Computed values

crystal	symmetry	system	theory	remark	result	measured
FeB-type YNi	Pnma	(0 0 1) slab, film 8.1 angstroms in thickness	DFT-PBE	doubtful: it includes the strain energy of another functional's geometry	γ_surf 1.33 J/m²	-
Hf4TiSnS12	P-1	sheet, 2 layers	rev-vdW-DF2	-	electron affinity χ 6.08 eV	-
W3MoTe8	Pmm2	neutral Mo antisite on the W site (site 2 of 3), 24-atom simulation cell	HSE06@PBE	-	calculated largest spacing between adjacent energy levels near the Fermi level 1.168 eV; calculated occupied-unoccupied gap 1.168 eV	-
Cr2Cl3Br3	R3	2D sheet, layer number N = 1	DFT (LDA)	doubtful	E_vac − E_VBM 6.26 eV	-
AuGaAl	P4mm	(1 1 0) slab, film 12.9 angstroms in thickness	MACE-MPA-0 (machine-learned potential)	-	γ_surf 0.58 J/m²	-
potassium tantalate (KTaO3)	P4/mmm	neutral vacancy on the Ta sublattice, -1% biaxial (001) strain, 30-atom supercell, elemental reference states	MACE-MPA-0 (machine-learned potential)	-	ΔEf 17.32 eV	-
zinc-blende gallium phosphide	-	(1 1 0) slab, film 7.7 angstroms in thickness	PBEsol+D3(BJ)	-	E_vac − E_VBM 5.36 eV	ionisation energy 5.95 eV ((110) face)
Si2CGe	P3m1	-	revTPSS	-	density of states N(E) averaged over approximately EF ± 0.4 eV 0.216 states/eV per atom	-
ScInO3	R-3	neutral In-on-Sc antisite, 40-atom cell, from the pure elements	DFT (LDA)	doubtful: it includes the strain energy of another functional's geometry	ΔEf 5.28 eV	-
dimanganese antimonide (Mn2Sb)	P4/nmm	(1 0 0) slab, film 7.7 angstroms in thickness	DFT-PBEsol	not the ground state; doubtful	density of states N(E) averaged over approximately EF ± 0.2 eV 0.846 states/eV per atom	-
W3MoGe2Si6	Imm2	-	DFT-r2SCAN	-	ΔEf -0.22 eV/atom	-
Ta2CoNiSi2	R3m	neutral vacancy on the Co sublattice, 24-atom simulation cell, with respect to the elemental phases	DFT-PBEsol	-	ΔEf 0.97 eV	-
Ti2CdPb	I4/mmm	neutral Cd self-interstitial, 32-atom simulation cell	DFT-PBEsol	-	density of states N(E) averaged over approximately EF ± 0.4 eV 0.971 states/eV per atom	-
Si3Ge3N8	R-3m	-	PBE+D3(BJ)	doubtful: it includes the strain energy of another functional's geometry	energy of mixing ΔE_mix (reference states: Si3N4 and Ge3N4, both in space group Fd-3m) -21.75 meV atom⁻¹	-
zinc-blende indium phosphide	-	neutral H interstitial defect, 32-atom simulation cell	DFT-PBE	doubtful	total spin moment per cell 0.185 μB; maximum local spin moment 0.021 μB	-
pyrite-type silicon diarsenide	-	-	DFT-r2SCAN	-	density of states N(E) averaged over approximately EF ± 0.4 eV 0.173 states/eV per atom	-